DFT results

At the r²SCAN level, MgAu2SiS2TeSe (space group Cc, no. 9) shows a 589 nm reflectivity of 21.13 %, a real part of the complex refractive index at 589 nm of 2.508, an optical extinction coefficient at a wavelength of 589 nm of 0.643, a real part of the complex refractive index at 193 nm of 1.897 and an optical extinction coefficient at a wavelength of 193 nm of 1.889.
At the EV93 level, C2N2S2Se (space group Pnma, no. 62) (+1.2% (001) biaxial strain) shows a theoretical E_gap of 2.32 eV.
According to MS2, the potassium cadmium bismuth bromide KCdBiBr6 (space group P312, no. 149) has a theoretical E_gap of 3.72 eV.
At the HSE06 level, tetragonal bilayer strontium ruthenate (-2% (110) biaxial strain) shows a theoretical E_gap of 0.00 eV.
According to rMS-RPBEl, Sn3Bi (space group I-42d) has a theoretical E_gap of 0.00 eV.
At the vdW-DF2 level, Rh2Co (space group C2/m) shows a magnetization M of 0.70 μ_B/atom.
According to HSE06, NbCu2Al intermetallic (space group P4/mmm, no. 123) has a bulk modulus B0 of 147 GPa.
According to r²SCAN, Fe2Co9Pd intermetallic (space group P3m1, no. 156) has a near-Fermi-level density of states (DOS, window half-width ≈ 0.4 eV) of 0.788 states/eV per atom, a degree of spin polarisation around EF of -66.79 % and a maximum local spin moment of 2.852 μ_B.
At the PBEsol level, tetragonal CrB (space group I41/amd) (at 5 GPa) shows a volume of 8.0 A^3/atom. Measurements on CrB (Cmcm) at ambient pressure find a volume of 8.50 Å³/atom (diffraction).
At the r²SCAN level, MnNi5Al4 intermetallic (space group P4/mmm, no. 123) shows a near-Fermi-level density of states (DOS, window half-width ≈ 0.2 eV) of 0.448 states/eV per atom, a degree of spin polarisation around EF of -15.67 % and a maximum local spin moment of 3.630 μ_B.
According to LDA, Mg2SSe (space group Pmmn, no. 59) has a theoretical direct gap Eg,dir of 1.840 eV.
At the DD-r²SCANH level, Na2InBO4 (space group I-4, no. 82) shows a theoretical direct gap Eg,dir of 5.856 eV.
According to MACE-MPA-0 (machine-learned potential), Bi2SO6 (space group Cmce, no. 64) has a ΔHf of -1.06 eV atom⁻¹.
According to vdW-DF-C09, the hafnium titanium vanadium selenide HfTiVSe6 (space group P3m1, no. 156) has a magnetization M of 0.12 μ_B/atom.
At the PBEsol level, the cobalt ruthenium arsenide CoRuAs2 (space group P21/m, no. 11) shows a near-Fermi-level density of states (DOS, window half-width ≈ 0.2 eV) of 0.405 states/eV per atom.
At the PET-OMAD-S (machine-learned potential) level, PbZnSSe (space group R3m, no. 160) shows a wavenumber of the lowest-lying optical phonon at the Brillouin zone centre (negative if imaginary) of -30.81 cm^-1.